Calculated properties

With r2SCAN, we obtain for the (1-10) surface of triclinic Bi6O12Ru (P-1) an ionization potential of 4.5 eV. With r2SCAN, we obtain for the (12-1) surface of monoclinic O4ThZr (C2/c) an ionization potential of 6.4 eV. Calculations on the (001) surface of triclinic B2O6Te (P-1) with r2SCAN+rVV10 yield an ionization potential of 8.6 eV. Calculations on the (10-6) surface of monoclinic Ba2Cd3O5 (C2/m) with r2SCAN yield an ionization potential of 4.3 eV. With r2SCAN, we obtain for the (112) surface of tetragonal As2BeGaLi (P-4m2) an ionization potential of 4.5 eV. With r2SCAN, we obtain for the (102) surface of tetragonal BeSe2Zn (I-42d) an ionization potential of 6.1 eV. Calculations on the (011) surface of orthorhombic S2Sc5Se6 (Immm) with r2SCAN+rVV10 yield an ionization potential of 6.0 eV. With r2SCAN, we obtain for the (010) surface of monoclinic F7SrTa (P21/m) an ionization potential of 9.6 eV. Calculations on the (120) surface of orthorhombic thallium metavanadate (TlVO3) (Pbcm) with r2SCAN+rVV10 yield an ionization potential of 7.3 eV. With r2SCAN, we obtain for the (100) surface of tetragonal SrTiO3 (I4/mcm) an ionization potential of 6.5 eV. In experiments on SrTiO3 (cubic perovskite, Pm-3m), the ionisation energy is 7.5 eV ((001) face, photoelectron spectroscopy). With r2SCAN, we obtain for the (100) surface of tetragonal CsN2Ta (I-42d) an ionization potential of 2.8 eV. Calculations on the (0001) surface of hexagonal beryllium carbonate (BeCO3) (P63/m) with r2SCAN+rVV10 yield an ionization potential of 7.1 eV. Calculations on the (10-2) surface of monoclinic Cl5RhSn (P21/c) with r2SCAN yield an ionization potential of 7.2 eV. With r2SCAN+U, we obtain for the (100) surface of MnCr2O4 (Fd-3m) an ionization potential of 4.9 eV. With r2SCAN+rVV10, we obtain for the (010) surface of orthorhombic BeCdTe2 (Pna21) an ionization potential of 5.5 eV. With r2SCAN, we obtain for the (011) surface of orthorhombic aluminum orthovanadate (AlVO4) (Cmcm) an ionization potential of 8.2 eV. With r2SCAN, we obtain for the (12-1) surface of triclinic Ge3O13Ta2Zn2 (P-1) an ionization potential of 7.5 eV. Calculations on the (100) surface of spinel MgIn2O4 (Fd-3m) with r2SCAN yield an ionization potential of 5.9 eV. Calculations on the (110) surface of orthorhombic O5Sc2Sn (Pnnm) with r2SCAN yield an ionization potential of 7.2 eV. With r2SCAN+rVV10, we obtain for the (010) surface of Rb2BeSe2 (Ibam) an ionization potential of 3.2 eV. With r2SCAN+rVV10, we obtain for the (11-20) surface of rhombohedral Be3Te4Zn (R3m) an ionization potential of 5.5 eV. Calculations on the (0001) surface of rhombohedral O8Pa3Tl (R-3m) with PBEsol yield an ionization potential of 5.7 eV. Calculations on the (001) surface of tetragonal Li3MoO4 (I-42m) with r2SCAN+U yield an ionization potential of 4.1 eV. Calculations on the (10-14) surface of rhombohedral KLaTe2 (R-3m) with r2SCAN+rVV10 yield an ionization potential of 4.9 eV.